Computed values

According to PET-MAD-S 1.6 (machine-learned potential), rhombohedral KH₃F₄ (space group R3̄c) (uniaxial strain ∥ [11̄00]: +4.5%) (remark: doubtful: it relaxed to a cell whose proportions differ from the given one's by over 8%) has a V/N of 11.6 A^3/atom. Measurements on unstrained KH3F4 (R-3c) find a volume of 11.86 Å³/atom (diffraction). At the PBEsol level, Na5InGe2 (space group P21/m) (+0.8% uniaxial strain along [100]) shows a V/N of 27.7 A^3/atom. According to PET-OMat-S (machine-learned potential), tetragonal ZrVTe₈ (space group P422) (uniaxial strain ∥ [110]: -0.5%) has a V/N of 30.9 A^3/atom. At the PBEsol level, monoclinic GaAl₂N₃ (space group Cm) (Cm ordering, 50% unlike pairs) shows a V/N of 10.8 A^3/atom.